First-principles data

[rVV10+SOC] Br1 I1 Lu1 (P2_1/m, #11): density of states within about 0.2 eV of the Fermi energy = 0.669 states/eV per atom
[r²SCAN] Cu3SbSe4 (I-42m), -0.75% biaxial strain in the (110) plane: mean atomic volume = 22.5 Å³ per atom [lab value: unstrained Cu3SbSe4 (I-42m): volume 22.59 Å³/atom (diffraction)]